DFT results

1. Pd$_6$SnPb [Fm$\bar{3}$m, cubic]: WC density of states within about 0.4 eV of the Fermi level 0.436 states/eV per atom
2. NaAgF$_2$ [P2$_1$/m, monoclinic], -1% uniaxial strain along [100]: r²SCAN+D3(BJ) lowest optical phonon at the zone centre (negative if imaginary) 62.66 cm⁻¹, mean electronic relative permittivity 2.908, long-wavelength refractive index (mean over directions) 1.705
3. c-titanium disulfide: DFT (LDA) volume 17.8 Å³/atom; vs experimental value: TiS2 (C2/m): volume = 39.12 Å³/atom (diffraction)
4. SnVAsO$_6$ [P312, trigonal]: MACE-MPA-0 (machine-learned potential) (remark: not the ground state) lowest optical phonon at the zone centre (negative if imaginary) 160.5 cm⁻¹
5. Pd$_3$InSnBi [R3, rhombohedral]: DFT (r2SCAN) (remark: without LO-TO splitting) top optical phonon 185 cm-1
6. CaScCu$_2$Pb$_2$ [P$\bar{3}$m1, trigonal], +1.5% biaxial strain in the (0001) plane: HISS (remark: doubtful) energy relative to the unstrained cell 4.797 meV/atom
7. CaLaCd$_2$Si$_2$ [Imm2, orthorhombic]: hybrid DFT (HSE06) (remark: doubtful: the cell and its end members may not have kept one structure) energy of mixing from LaCdSi and CaCdSi in the P63/mmc structure 27.15 meV/atom
8. AuNO$_2$F$_6$ [P2/m, monoclinic]: PBEsol+D3(BJ) energy of formation -0.81 eV/atom